First-principles data

| Crystal | Symmetry | Case | Functional | Remark | Result | measured |
|---|---|---|---|---|---|---|
| L21 Co2FeAl | - | - | PBEsol | - | magnetization M 1.24 μ_B/atom | saturation moment per atom = 1.32 μB (L2_1, 4 K) |
| W2TiIrO8 | Cmm2 | - | PW91 | - | E_form -2.10 eV/atom | - |
| GeSnTe4 | - | sheet | HSE06+D3(BJ) | - | calculated band gap 0.00 eV | - |
| BeHg2Zn2O5 | C2/m | - | PBE | - | average distance from the Be site to its 6 nearest neighbors 2.179 Å | - |
| niobium | - | +0.75% biaxial strain in the (001) plane | PBE | - | density of states within about 0.2 eV of the Fermi energy 1.548 states/eV per atom; average vF 5.458 10⁵ m/s; strain energy per atom 1.505 meV/atom; mean biaxial stress (tension positive) 1.649 GPa | - |
| NbSn2S6 | P-3m1 | at 4 GPa | r²SCAN+rVV10 | - | volume per atom 20.0 Å³ per atom | - |
| KNaBiNbO6 | Pmmm | - | PBEsol | doubtful | density of states within about 0.2 eV of the Fermi energy 0.177 states/eV per atom | - |
| PbBi2TiO6 | R3 | +2% biaxial strain in the (0001) plane, other dimensions held | PBEsol | - | strain energy per atom 9.255 meV/atom; mean biaxial stress (tension positive) 5.045 GPa | - |
| cubic perovskite strontium stannate | - | at 12 GPa | PBE | - | compression modulus 198 GPa | - |
| Y3Fe3Co10C2 | P6/mmm | - | PBE | - | largest on-site spin moment 2.460 μ_B | - |
| Pb2ZrSnO6 | P4/mmm | - | r2SCAN | - | calculated lowest direct band-gap energy E_dir 2.937 eV | - |
| rutile-type silica | - | - | TPSS | - | calculated lowest direct band-gap energy E_dir 5.302 eV | optical gap = 8.75 eV (single crystal, 290 K, optical absorption threshold) |
| Ca2ReCrO6 | Fm-3m | - | r2SCAN | - | largest on-site spin moment 2.590 μ_B | - |
| Sr2BiNbO6 | P4/mmm | - | LDA | - | density of states within about 0.2 eV of the Fermi energy 0.124 states/eV per atom | - |
| B2 CoFe | Pm-3m | at 4.5 GPa | r²SCAN+rVV10 | - | volume per atom 11.1 Å³ per atom | CoFe (Pm-3m) at ambient pressure: volume = 11.66 Å³/atom (diffraction) |
| YNbSe4 | P-6m2 | - | LDA (VWN) | - | density of states within about 0.2 eV of the Fermi energy 1.140 states/eV per atom | - |
| AlB2N3 | C2/m | - | r²SCAN+rVV10 | - | E_form -1.12 eV/atom | - |
| YRe2SiC | Cmcm | - | PET-OMat-S (machine-learned potential) | - | volume per atom 15.7 Å³ per atom | - |
| HfPtSi | Pnma | +1.5% biaxial strain in the (001) plane | AM05 | - | volume per atom 16.1 Å³ per atom | unstrained HfPtSi (Pnma): volume = 15.91 Å³/atom (diffraction) |
| cadmium fluoride | P4_2/mnm | - | PET-OMAD-S (machine-learned potential) | - | volume per atom 15.3 Å³ per atom | CdF2 (Fm-3m): volume = 13.03 Å³/atom (diffraction) |
| ZrWO5 | Pm | +2% biaxial strain in the (001) plane | r2SCAN | doubtful | strain energy per atom 9.490 meV/atom | - |
| ordered InSe0.75S0.25 | P3m1 | - | PBE+D3(BJ) | - | calculated lowest direct band-gap energy E_dir 0.412 eV | - |
| ZrTi2PdSi4 | Pm | - | revPBE | - | density of states within about 0.2 eV of the Fermi energy 0.645 states/eV per atom | - |
| Cu2InAlO4 | C2/m | - | MACE-MPA-0+D3(BJ) (machine-learned potential) | - | volume per atom 12.0 Å³ per atom | - |